Computed values

| Compound | Symmetry | System | Theory | Remark | Result | experiment |
|---|---|---|---|---|---|---|
| TaGe2 | - | (0001) film, about 11 Å thick, with Si for the outermost Ge | PBE | - | work function 4.5 eV | - |
| In6As5Sb | Pm, No. 6 | neutral Sb self-interstitial, 24-atom supercell, referenced to the pure elements | r2SCAN | doubtful | formation energy 3.3 eV | - |
| PbSn2C3 | P3m1 | In substituting for Sn (site 2 of 2), 1 in 8 | LDA | doubtful | net spin moment of the cell 0.221 μB; largest spin moment on one atom 0.017 μB | - |
| hexagonal gallium(II) sulfide | - | 2D form, 1 monolayer | MACE-MPA-0+D3(BJ) (machine-learned potential) | - | cleavage energy 0.3 J/m² | - |
| BaZrO3 | I4/mcm | (100) surface, 11.9 Å film | r2SCAN+D3(BJ)-ATM | - | surface energy 1.5 J/m² | - |
| RhPb2 | I4/mcm, No. 140 | - | r2SCAN | - | density of states within about 0.2 eV of the Fermi level 0.525 states/eV per atom | - |
| W2MoReS8 | Pmm2, No. 25 | substitutional Nb on the W site (site 1 of 2), substitution level 1/4 | MACE-MPA-0 (machine-learned potential) | doubtful: it includes the strain energy of another functional's geometry | substitution energy -0.9 eV | - |
| MgAl4 (10-11) | R-3m, No. 166 | 10.1-Å-thick slab | PBE | - | work function 3.9 eV | - |
| ordered LiBr0.5Cl0.5 | Imma, No. 74 | substitutional I on the Br site (site 1 of 2), substitution level 1/8 | PET-OMat-S (machine-learned potential) | - | substitution energy 1.0 eV | - |
| Ti4CoIr3Sb4 | P-43m, No. 215 | - | r2SCAN | - | mean electron effective mass 0.71 electron masses | - |
| Sc3InAlN5 | Imm2, No. 44 | neutral Sc vacancy (site 3 of 3), 30-atom supercell, referenced to the pure elements | MACE-MPA-0+D3(BJ) (machine-learned potential) | - | formation energy 8.0 eV | - |
| Na6Cl5Br | C2/m, No. 12 | neutral Na vacancy (next to 1 Br and 5 Cl), 36-atom simulation cell | PBEsol | - | net spin moment of the cell 0.994 μB; largest spin moment on one atom 0.230 μB | - |
| Zr3NbC4 | R-3m, No. 166 | neutral Nb antisite on the Zr site (site 2 of 2), 32-atom simulation cell | r2SCAN+rVV10 | - | density of states within about 0.4 eV of the Fermi level 0.238 states/eV per atom | - |
| skippenite (Bi2Se2Te) | R-3m | sheet, 2 layers | PBE+D3(BJ) | - | mean distance to the nearest neighbour 2.943 Å; height between the outermost atoms 16.98 Å; mean spacing of the layers 9.692 Å | - |
| MoW3S8 | - | sheet | HSE06@PBE | - | electron affinity 3.5 eV | - |
| Rh2Cu | I4/mcm, No. 140 | - | MACE-MPA-0 (machine-learned potential) | - | volume 14 Å³ per atom | - |
| Li3AuS2 (010) | Ibam, No. 72 | 16.9-Å-thick slab | HSE06@PBE | - | calculated band gap 2.7 eV | - |
| ordered Cd0.5Zn0.5O (11-20) | P3m1, No. 156 | 3.4-Å-thick slab | MACE-MPA-0 (machine-learned potential) | - | surface energy 0.5 J/m² | - |
| 2H-tin disulfide | - | - | PBE0@PBE | - | calculated smallest direct gap 3.292 eV | smallest direct gap = 2.88 eV (optical measurement) |
| Al2CS | R3m, No. 160 | substitutional Br on the S site, substitution level 1/7 | PBE | doubtful | net spin moment of the cell 0.104 μB; largest spin moment on one atom 0.002 μB | - |
| Pb4S2SeTe | R3m, No. 160 | neutral Pb vacancy (next to 6 S), 32-atom supercell, referenced to the pure elements | MACE-MPA-0 (machine-learned potential) | - | formation energy 1.6 eV | - |
| AuCu4 | R-3m | (10-11) surface, 4.6 Å film | vdW-DF-C09 | doubtful: it includes the strain energy of another functional's geometry | surface energy 2.0 J/m² | Cu0.8Au0.2 (alloy): mean surface energy = 1.16 J/m² (1123 K) |
| MoPb2 (0001) | P6222, No. 180 | 5.0-Å-thick slab | PW91 | doubtful: it includes the strain energy of another functional's geometry | surface energy 0.0 J/m² | - |
| GeSSe | P3m1, No. 156 | 2D form, 1 monolayer | HSE06 | doubtful | electron affinity 5.3 eV | - |
| Ti2GaC MAX phase | P63/mmc, No. 194 | substitutional B on the C site, doped with 25% boron | PBEsol | - | density of states within about 0.4 eV of the Fermi level 0.465 states/eV per atom | - |
| L12 Pt3Cd | - | substitutional Ga on the Cd site, substitution level 1/8 | r2SCAN | - | substitution energy -0.8 eV | - |
| sodium tantalate (11-20) | R3c, No. 161 | 11.0-Å-thick slab | LDA | doubtful: it includes the strain energy of another functional's geometry | surface energy 1.4 J/m² | - |
| Sr2TiMnO6 | Fm-3m, No. 225 | neutral Ti antisite on the Sr site, 40-atom simulation cell | PBEsol | not the ground state; doubtful: the moment doesn't fit the electron count, so bands are partly filled on this k-mesh | net spin moment of the cell 12.45 μB; largest spin moment on one atom 2.718 μB | - |
| hexagonal germanium dioxide | - | - | PBE | - | calculated band gap 3.1 eV | band gap = 6.6 eV (hexagonal, quartz type) |
| Ag | Fm-3m | - | LDA | - | volume 16 Å³ per atom | volume = 17.05 Å³/atom (293 K, diffraction) |
| ordered SrSe0.5S0.5 | P4/mmm, No. 123 | - | PBE | - | volume 30 Å³ per atom | - |
| ordered Hf0.5Ti0.5N (110) | P4/mmm, No. 123 | 8.8-Å-thick slab | PBEsol | - | density of states within about 0.2 eV of the Fermi level 0.503 states/eV per atom | - |